DFT results

Within DFT (PBEsol), the (101) surface plane of tetra-auricupride (AuCu) (thickness t = 11.1 Å) is found to have a calculated band gap of 0.00 eV.

ordered Rb2KAs0.75P0.25 (space group Imm2, No. 44) was studied in hybrid DFT (HSE06), where its calculated band gap equals 0.51 eV.

Within HSE06+D3, Bi2Se2Te (space group Cm, No. 8) is found to have a calculated band gap of 0.85 eV. Experiment gives Bi2Se2Te (alloy, R-3m) a band gap of 0.25 eV (ARPES at 10-80 K).

Within hybrid DFT (HSE06), NiSeS (space group P213, No. 198) is found to have a calculated band gap of 0.00 eV.

ordered In0.2Al0.8As0.8Sb0.2 (space group Imm2, No. 44) was studied in hybrid DFT (HSE06), where its calculated band gap equals 1.27 eV.

PtPdNi2 (space group R-3m) was studied in DFT (r2SCAN), where its calculated band gap equals 0.00 eV.

the TaRhAl2 (110) surface (space group P4/mmm, No. 123) (thickness t = 4.1 Å) was studied in r²SCAN+SOC, where its calculated band gap equals 0.00 eV.

Within hybrid DFT (HSE06), BeOsSi (space group I4mm, No. 107) is found to have a calculated band gap of 1.22 eV.

Zn3In2Se6 (space group R3) was studied in DFT (PBEsol), where its calculated band gap equals 0.85 eV.

the ordered Ga0.8Al0.2P0.6As0.4 (11-20) surface (space group R3m, No. 160) (thickness t = 5.9 Å) was studied in HISS+SOC, where its calculated band gap equals 1.24 eV.

the ScAuIn (11-20) surface (space group P-6m2, No. 187) (thickness t = 9.3 Å) was studied in hybrid DFT (HSE06), where its calculated band gap equals 0.00 eV.

The (001) surface of CoTi2S4 (space group C2/m) (5.1 Å film) was studied in DFT (PBEsol), where its calculated band gap equals 0.00 eV.

Within HSE12, the (001) surface of rock-salt YSb (space group Fm-3m) (9.2 Å film) is found to have a calculated band gap of 0.00 eV.

Within hybrid DFT (HSE06), EuGa (space group C2/m) is found to have a calculated band gap of 0.00 eV.

La6CuAuAl6Si4 (space group P-62m, No. 189) was studied in rMGGAC, where its calculated band gap equals 0.00 eV.

Within hybrid DFT (HSE06), SrCo2Sb2 (space group I4/mmm, No. 139) is found to have a calculated band gap of 0.00 eV.